Computed values

Formula  Space group  Case  expt.  Method  Remark  Result
rhombohedral Ge4SeS3  R3m  -  -  DFT (LDA)  -  hole mass (harmonic mean over directions) 0.385 m_e
spinel CoCr2O4  Fd-3m  neutral Co vacancy, 28-atom cell, from the pure elements  -  revTPSS  doubtful: it includes the strain energy of another functional's geometry  defect formation energy 1.5 eV
hexagonal Pt2CdSn  P-6m2  neutral Sn_i, 32-atom cell, from the pure elements  -  SevenNet-l3i5 (machine-learned potential)  -  defect formation energy 0.1 eV
TiO2(B)  C2/m  (100) slab, 17.6 Å film  TiO2 (rutile, P42/mnm): mean surface energy = 2.2 J/m² (surface enthalpy)  DFT-PBE  -  surface energy 0.7 J/m2
CuAu-ordered AlGaN2  P-4m2  -  -  PET-MAD-S 1.6 (machine-learned potential)  -  energy of mixing from GaN and AlN in the F-43m structure -2.514 meV/atom
trigonal CdZnSSe  P3m1  (11-20) slab, 6.2 Å film  Cd0.5Zn0.5S0.5Se0.5 (wurtzite, P63mc): band gap = 2.43 eV (film, 300 K, optical transmission)  DFT-PBE  -  computed band gap 2.0 eV
monoclinic W2Se3S  Cm  ultrathin sheet, 2 layers  -  HSE06@PBE  doubtful  electron affinity 3.3 eV
MoSTe  -  neutral S vacancy in a sheet, under +1% of biaxial strain in its plane, 36-atom cell  -  DFT-HSE06  doubtful  ionization energy 4.5 eV
WO3  P-421m  neutral W vacancy, 32-atom cell, O-rich  -  DFT (LDA)  -  defect formation energy 3.4 eV
NbWS2Se2  P-6m2  Br substituting for Se, 25% Br  -  PBE+D3(BJ)  -  density of states within about 0.4 eV of the Fermi level 0.233 states/eV per atom
MgZn5O6  Cm  Fe substituting for Zn (site 3 of 5), 6.67% Fe  -  DFT-PBE  doubtful: the moment doesn't fit the electron count, so bands are partly filled on this k-mesh  net spin moment of the cell 4.518 μB; largest spin moment on one atom 3.390 μB
Ta2NiSe5  Cmcm  sheet, 2 layers  -  PBE+D3(BJ)  -  density of states within about 0.2 eV of the Fermi level 0.198 states/eV per atom